First-principles data

HSE06 hybrid DFT run on indium gallium aluminum phosphide InGa₂AlP₄ [I-4] (remark: without LO-TO splitting) finished: maximum zone-center phonon frequency (no LO-TO splitting) = 426 cm⁻¹
HSEsol run on WTiRu6 [P-6m2] finished: volume per atom = 13.5 Å³ per atom
r²SCAN-L run on YZrAg4 [Cmmm] (remark: doubtful: it includes the strain energy of another functional's geometry) finished: formation enthalpy = -0.13 eV atom⁻¹
GGA-PBEsol run on Ag₂Te₂S [C2/m] finished: θD from the mean sound velocity = 131.4 K
HSEsol run on Co-Pt compound CoPt₈ [I4/mmm], at 10 GPa finished: near-Fermi-level density of states (DOS, window half-width ≈ 0.2 eV) = 0.605 states/eV per atom, spin polarization P close to the Fermi level = 3.61 %, maximum site-projected spin moment = 2.460 μ_B
GGA-PBEsol run on SbSO [I4/mmm], -1% uniaxial strain along [110] finished: volume per atom = 17.0 Å³ per atom
rVV10 run on ZrV₂S₄Se₂ [P-3m1] finished: formation enthalpy = -1.07 eV atom⁻¹
optB88-vdW run on SnS2 [R-3m], +4.5% uniaxial strain along [1-100] finished: strain energy = 13.78 meV/atom, uniaxial stress (+ tensile, − compressive) = 4.083 GPa
GGA-PBEsol run on Ag-Al compound AgAl₃ [P2₁/m] finished: electron-phonon interaction constant lambda = 0.402, electron mean free path at room temperature = 13.63 nm
AM05 run on Ca₄Au₄As₃P [Fmm2] finished: near-Fermi-level density of states (DOS, window half-width ≈ 0.4 eV) = 0.259 states/eV per atom, energy of mixing ΔE_mix (reference states: CaAuAs and CaAuP, both in space group P-6m2) = -0.301 meV/atom
r2SCAN meta-GGA run on α-B [R-3m], +0.75% uniaxial strain along [11-20] (remark: without LO-TO splitting) finished: maximum zone-center phonon frequency (no LO-TO splitting) = 1190 cm⁻¹
GGA-PBEsol run on HgZn3S2Se2 [P3m1] finished: lowest zone-centre optic mode frequency (negative when imaginary) = 27.89 cm⁻¹
WC run on tin silicide SnSi₅ [I-4m2], -1.5% uniaxial strain along [001] finished: strain energy = 1.546 meV/atom, uniaxial stress (+ tensile, − compressive) = -1.458 GPa
r2SCAN meta-GGA run on BeCdGe2Bi4 [I-4] finished: volume per atom = 31.4 Å³ per atom
r²SCAN+SOC run on CaZnLaAg [P4mm] finished: formation enthalpy = -0.28 eV atom⁻¹
GGA-PBEsol run on Ca2Ge [Fm-3m] finished: volume per atom = 30.0 Å³ per atom [measured: Ca2Ge (P63mc): volume 31.39 Å³/atom (diffraction)]
HSE06 hybrid DFT run on gallium aluminum arsenide GaAl₂As₃ [Pmn2₁] finished: theoretical smallest direct gap = 2.052 eV
r2SCAN meta-GGA run on Cs₄Pt₂S₂TeSe [Cm], at 4 GPa finished: maximum first-shell Se–neighbour separation r_max = 2.478 angstrom, dilatation ΔV/V = -10.27 %
GGA-PBEsol run on Ru-In compound RuIn₃ [P4₂/mnm], +1.2% shear strain between [001] and [110] (remark: without LO-TO splitting) finished: maximum zone-center phonon frequency (no LO-TO splitting) = 249 cm⁻¹
GGA-PBEsol run on La-Al-Ga compound La₂AlGa [Amm2], on the lattice of La2AlSi (remark: without LO-TO splitting) finished: maximum zone-center phonon frequency (no LO-TO splitting) = 302 cm⁻¹
HSE06 hybrid DFT run on LaSbS₂F₂ [Pmn2₁], +2.25% biaxial strain in the (001) plane, other dimensions held finished: theoretical bandgap = 2.42 eV
SCAN+rVV10 run on yttrium cobalt zinc carbide Y₂CoZnC [P4/mmm] finished: volume per atom = 17.7 Å³ per atom
GGA-PBEsol run on Ta-Au-Al compound TaAu₃Al₂ [P4/mmm] (remark: doubtful) finished: electron-phonon interaction constant lambda = 0.539
GGA-PBEsol run on TaCu5 [P-62m] finished: basal-plane ρλ = 11.37 10⁻¹⁶ Ω m², out-of-plane (c-axis) ρλ product = 19.44 10⁻¹⁶ Ω m², Poisson's ratio νH in the Hill approximation = 0.350, longitudinal sound speed in the polycrystalline material = 4.850 km s⁻¹, shear sound speed (polycrystalline) = 2.330 km s⁻¹, θD from the mean sound velocity = 336.6 K
r2SCAN meta-GGA run on barium strontium zinc oxide BaSr₂Zn₃O₆ [C2], at 1.5 GPa finished: static dielectric constant κ = 12.3
vdW-DF run on Cu₂MgSiO₄ [C2/m] (remark: doubtful) finished: directional harmonic mean hole mass ⟨1/mh*⟩⁻¹ = 2.447 m₀
SevenNet-0 (machine-learned potential) run on La-Y-Ag compound LaYAg₂ [Amm2] finished: formation enthalpy = -0.30 eV atom⁻¹
SCAN run on K-Cd-Bi compound K₄CdBi₂ [R-3m] finished: theoretical bandgap = 0.59 eV
PET-OMAD-S (machine-learned potential) run on Ti-Pd compound Ti₃Pd [Pm-3n] finished: arithmetic mean of the Voigt and Reuss shear moduli = 55.00 GPa, aggregate Young's modulus Y (VRH) = 144.9 GPa, C11 = 207.4 GPa, C12 = 95.04 GPa, C44 = 54.21 GPa, Poisson's ratio νH in the Hill approximation = 0.318
optB88-vdW run on ZrRuGa [Imma] (remark: doubtful: it includes the strain energy of another functional's geometry) finished: formation enthalpy = -0.49 eV atom⁻¹
HSE03 run on Ti-Mo compound TiMo₅ [P2/m] finished: near-Fermi-level density of states (DOS, window half-width ≈ 0.4 eV) = 0.427 states/eV per atom
GGA-PBEsol run on Ta-Rh-Pt compound TaRhPt [Imm2] finished: volume per atom = 15.2 Å³ per atom